Compound & Space group & Case & lab value & Theory & Remark & Result \\
\hline
WReS$_4$ & No. 187 & - & - & rev-vdW-DF2 & - & density of states within about 0.2 eV of the Fermi level 0.575 states/eV per atom; spin polarisation near the Fermi level 12.05 %; largest spin moment on one atom 0.313 μB \\
SnSTe & No. 187 & - & - & optB86b-vdW & - & density of states within about 0.2 eV of the Fermi level 0.432 states/eV per atom \\
SrCr$_2$As$_2$ & No. 139 & +1.2% uniaxial strain parallel to [001] & SrCr2As2 (I4/mmm): ordered moment = 1.9 μB (for Cr, give or take 0.1, at 12 K, by neutron diffraction, on a polycrystal) & r2SCAN meta-GGA & doubtful: it relaxed to a cell whose proportions differ from the given one's by over 8% & density of states within about 0.2 eV of the Fermi level 0.667 states/eV per atom; largest spin moment on one atom 3.418 μB; energy relative to the unstrained cell 0.141 meV/atom; uniaxial stress, positive in tension 0.091 GPa \\
L12 PtFe$_3$ & No. 221 & - & ordered moment = 2.7 μB (for Fe) & r2SCAN meta-GGA & - & density of states within about 0.2 eV of the Fermi level 0.959 states/eV per atom; spin polarisation near the Fermi level -78.86 %; largest spin moment on one atom 3.042 μB \\
HfTiN & No. 31 & +2.4% uniaxial strain parallel to [010] & - & DFT (PBE) & doubtful: the average over energy may be far from the value at the Fermi level itself, and can even change the other way & density of states within about 0.2 eV of the Fermi level 0.487 states/eV per atom \\
δ-TiN & - & - & - & vdW-DF-cx & - & density of states within about 0.2 eV of the Fermi level 0.406 states/eV per atom; mean Fermi velocity 7.302 10⁵ m/s \\
CaNi$_2$As$_2$ & No. 139 & - & - & SCAN & - & density of states within about 0.2 eV of the Fermi level 0.455 states/eV per atom \\
Hf$_2$ZrTiSi$_4$ & No. 6 & +1.5% (100) biaxial strain, out-of-plane dimension fixed & - & DFT (PBEsol) & - & density of states within about 0.2 eV of the Fermi level 0.263 states/eV per atom; energy relative to the unstrained cell 8.039 meV/atom; mean in-plane stress, positive in tension 5.196 GPa \\
MoRuSi & No. 216 & - & - & r2SCAN meta-GGA & - & density of states within about 0.2 eV of the Fermi level 0.150 states/eV per atom; mean Fermi velocity 3.405 10⁵ m/s \\
CuCd3 & Pm-3m & - & - & DFT (PBEsol) & - & density of states within about 0.2 eV of the Fermi level 0.300 states/eV per atom; mean Fermi velocity 12.13 10⁵ m/s; shear modulus (Hill average) 18.39 GPa; Young's modulus (Hill average) 51.33 GPa; elastic constant C11 103.3 GPa; elastic constant C12 71.34 GPa \\
ZrNbC2 & R-3m & - & - & SCAN & - & density of states within about 0.2 eV of the Fermi level 0.306 states/eV per atom; mean Fermi velocity 6.589 10⁵ m/s \\
Co7Rh & Amm2 & - & - & SCAN & - & density of states within about 0.2 eV of the Fermi level 0.790 states/eV per atom; spin polarisation near the Fermi level -62.86 %; largest spin moment on one atom 1.846 μB \\